Calculations on Pt2RhRu3 (P3m1, no. 156) with HSE06 hybrid DFT yield a computed energy gap of 0.00 eV.
With HISS, we obtain for ordered Mg0.5Cd0.5S (P-4m2, no. 115) a computed energy gap of 3.50 eV.
With HSE06 hybrid DFT, we obtain for a thin film exposing the (100) face of Ag5MgSr (about 7 Å thick) a computed energy gap of 0.00 eV.
Calculations on the (100) surface of K2PtAs2 (Cmcm) (12.6 Å film) with r2SCAN meta-GGA (remark: doubtful: the gap is so narrow that the bands may be crossed or inverted) yield a computed energy gap of 0.12 eV.
With r2SCAN+SOC, we obtain for the (1 0 0) surface of SnPd2La2 (P4/mbm, no. 127) (7.8 Å film) a computed energy gap of 0.00 eV.
Calculations on the (1 1 0) surface of Ag2AuPt (Pmm2, no. 25) (6.9 Å film) with HSE06 hybrid DFT yield a computed energy gap of 0.00 eV.
Calculations on the (0 1 0) surface of Pd3Ge (Pnma, no. 62) (7.8 Å film) with HSE06 hybrid DFT yield a computed energy gap of 0.00 eV.
Calculations on a 2D form of ordered BiOBr0.5I0.5 (P4mm, no. 99) (2 layers) with r2SCAN+D3(BJ) yield a computed energy gap of 1.83 eV. In experiments on bulk BiOBr0.5I0.5 (alloy, P4/nmm), the band gap is 1.86 eV (optical absorption edge).
Calculations on the (11-20) surface of CuLaMgP2 (P3m1, no. 156) (4.1 Å film) with GW (G0W0@r2SCAN) yield a computed energy gap of 2.49 eV.
Calculations on TaPdF6 (C2/m, no. 12) with vdW-DF3-opt2 yield a computed energy gap of 0.00 eV.
Calculations on the (0 1 0) surface of Sn2Ir2Ba (Fddd, no. 70) (5.8 Å film) with r2SCAN meta-GGA yield a computed energy gap of 0.00 eV.
With HSE06 hybrid DFT, we obtain for a 2D form of ordered WSe0.5Te1.5 (P2/m, no. 10) (4 layers) a computed energy gap of 1.29 eV.
Calculations on the (0 0 1) surface of SnGe5 (P2_1/m, no. 11) (10.1 Å film, hydrogen-capped) with HSE06 hybrid DFT yield a computed energy gap of 0.58 eV.
Calculations on a thin film exposing the (100) face of Ag3Au2 (about 10 Å thick, with Zn for the outermost Ag) with HSE06 hybrid DFT yield a computed energy gap of 0.00 eV.
Calculations on the (0 1 0) surface of InBi3S6 (P2_1/m, no. 11) (6.0 Å film) with HSE06 hybrid DFT yield a computed energy gap of 2.04 eV.
With HSE06 hybrid DFT, we obtain for Ti5ZnGa2 (I4/mmm) a computed energy gap of 0.00 eV.
Calculations on the (11-20) surface of TaSi2C3 (P3m1) (4.2 Å film) with DFT (PBEsol) yield a computed energy gap of 0.00 eV.
With HSEsol, we obtain for Cs2SeS2 (Cmc2_1, no. 36) a computed energy gap of 2.12 eV.
Calculations on Ag4SbSe4 (C2/m, no. 12) with HSE06 hybrid DFT yield a computed energy gap of 0.00 eV.
Calculations on the (1 1 0) surface of Ga2MnO4 (C2/m, no. 12) (11.5 Å film) with r2SCAN meta-GGA (remark: not the ground state) yield a computed energy gap of 0.72 eV.
With HSEsol, we obtain for a sheet of InSbO3 (R-3) (1 layer) a computed energy gap of 4.40 eV.
Calculations on the (0 0 1) surface of tetragonal TcCsO4 (10.4 Å film) with HSE06 hybrid DFT yield a computed energy gap of 5.32 eV.
With BEEF-vdW, we obtain for the (0 1 0) surface of LiPoO2Br (P2_1/m, no. 11) (6.1 Å film) a computed energy gap of 2.79 eV.
Calculations on Zn2Hg2STe3 (Cm) with HSE06 hybrid DFT yield a computed energy gap of 0.17 eV.
Calculations on PbCu4Pt3 (P-1, no. 2) with HISS yield a computed energy gap of 0.00 eV.
Calculations on the (0 1 0) surface of Cu2NiRh (C2/m, no. 12) (5.1 Å film) with HSE06 hybrid DFT yield a computed energy gap of 0.00 eV.
Calculations on ordered Sc2S2.5Se0.5 (C2/m, no. 12) with N12-SX yield a computed energy gap of 1.03 eV.
Calculations on ZnAgMn (P4/nmm, no. 129) with HSE06 hybrid DFT yield a computed energy gap of 0.00 eV.
Calculations on ZnZr2Si (Amm2, no. 38) with HSE06 hybrid DFT yield a computed energy gap of 0.00 eV.
Calculations on InTiMg4 (Amm2, no. 38) with vdW-DF yield a computed energy gap of 0.00 eV.
With DFT (PBEsol), we obtain for the (1 1 1) surface of Pt (Fm-3m, no. 225) (9.0 Å film) a computed energy gap of 0.00 eV. As measured, bulk Pt (Fm-3m) has a band gap of 0 eV (a metal, no gap).
Calculations on the (101) surface of Y2Au2Sn (P42/mnm) (10.7 Å film) with EV93 yield a computed energy gap of 0.00 eV.